{"formula": "ordered Mg0.5Hg0.5Te", "sg": "I-42d", "xc": "DFT-HSE06", "calculated electronic band gap [eV]": 1.56}
{"formula": "ordered Hf1.5Zr0.5C", "sg": "R-3m", "xc": "DFT-r2SCAN", "density ρ [g cm⁻³]": 10.79, "energy above the convex hull of competing phases [meV per atom]": 18, "cohesive energy per atom [eV atom⁻¹]": 7.47, "D(EF) [per eV per atom]": 0.30}
{"formula": "Ca2CdAs2", "sg": "Cmc21", "lab value": "band gap 1.0 eV (UV/vis absorption)", "xc": "DFT-HSE06", "calculated Eg^dir [eV]": 1.63}
{"formula": "ordered SnTe0.75S0.25", "sg": "Pmn21", "xc": "DFT-HSE06", "calculated electronic band gap [eV]": 0.58}
{"formula": "CuHg2InSe4", "sg": "I-42m", "xc": "DFT-r2SCAN", "formation energy [eV atom⁻¹]": -0.41}
{"formula": "Rb2PbO2", "sg": "P-1", "xc": "DFT-HSE06", "calculated Eg^dir [eV]": 2.70, "calculated E_gap with SO coupling [eV]": 2.69}
{"formula": "CaAl2Si2-type BaCd2As2", "sg": "P-3m1", "lab value": "band gap 0.4 eV (CaAl2Si2-type trigonal, ceramic, four-probe electrical resistivity versus temperature)", "xc": "DFT-r2SCAN", "calculated electronic band gap [eV]": 0.72}
{"formula": "AgHg2AlTe4", "sg": "I-42m", "case": "neutral vacant Te site", "xc": "r²SCAN+rVV10", "vacancy-induced change in total magnetic moment [μB]": 0.00}
{"formula": "Ca2V3O8(31-1) surface", "sg": "C2/m", "xc": "band alignment (HSE06, as a correction to r²SCAN+rVV10)", "HSE06 limiting barrier height for carriers from GaAs [eV]": -0.04, "hybrid-functional (HSE06) hole barrier ΔEv from GaAs for the most stable surface [eV]": 1.00, "HSE06 CBO vs. GaAs at the lowest-energy facet [eV]": -0.04}
{"formula": "CdSnSbAs", "sg": "I212121", "xc": "r²SCAN+rVV10", "bulk elastic modulus [GPa]": 50}
{"formula": "ζ-niobia", "xc": "the study of doping limits (r²SCAN, against HSE06's band edges)", "n-type doping limit below the CBM [eV]": -0.35, "p-type dopability limit above the valence band edge [eV]": 1.82, "doping limit (lesser of n-type and p-type) [eV]": -0.35}
{"formula": "La5Ge2C2", "sg": "Pnma", "case": "(100) surface", "xc": "r²SCAN+rVV10", "surface energy σ [J/m²]": 0.94}
{"formula": "Ba2InI", "sg": "Cmcm", "xc": "r²SCAN+rVV10", "calculated electronic band gap [eV]": 0.00}
{"formula": "RbHgBr3", "sg": "C2/c", "xc": "r²SCAN+rVV10", "formation energy [eV atom⁻¹]": -1.13}
{"formula": "Sb2Se2S", "sg": "R-3m", "xc": "the single-layer tool (HSE06, on r²SCAN+D4's structure)", "HSE06 band gap of the free-standing monolayer [eV]": 1.03}
{"formula": "Zn3Al2SeS5", "sg": "R3", "xc": "DFT-r2SCAN", "formation energy [eV atom⁻¹]": -1.07}
{"formula": "Y2Mo4O15", "sg": "P21/c", "xc": "an optimally tuned hybrid (PBE-based, with a spin-orbit correction)", "calculated difference between the minimum direct gap and the fundamental gap with the optimally tuned hybrid functional [eV]": 0.06}
{"formula": "thallous fluoride (TlF)", "sg": "Pm-3m", "case": "(110) surface", "xc": "band alignment in G0W0 (on r²SCAN's bands)", "remark": "a learned potential puts a cut that couldn't be used 0.12 J/m² lower; the crystal distorts in a learned potential", "ionisation energy of the most stable surface (G₀W₀) [eV]": 6.24, "E_vac − E_CBM (G_0W_0) [eV]": 3.56}
{"formula": "Sc4Mg3Fe", "sg": "P4/mmm", "xc": "DFT-r2SCAN", "remark": "the magnetic order is undecided", "net spin moment [μB per atom]": 0.00}
{"formula": "Cu3Au-type Pt3In(211) surface", "xc": "DFT-r2SCAN", "vacuum work function [eV]": 4.85}
{"formula": "Pt3Cu3Al2", "sg": "Pmmm", "xc": "DFT-r2SCAN", "modulus of rigidity [GPa]": 82, "modulus of elasticity in tension [GPa]": 216}
{"formula": "MnNi3Ge2", "sg": "P63/mmc", "case": "(11-20) surface", "xc": "DFT-r2SCAN", "surface energy σ [J/m²]": 1.43}
{"formula": "LiHgAsO4", "sg": "Cmcm", "case": "neutral vacant O site", "xc": "DFT-r2SCAN", "vacancy-induced change in total magnetic moment [μB]": 0.00}
{"formula": "SrAu2Ga2", "sg": "P4/nmm", "xc": "DFT-r2SCAN", "bulk elastic modulus [GPa]": 77}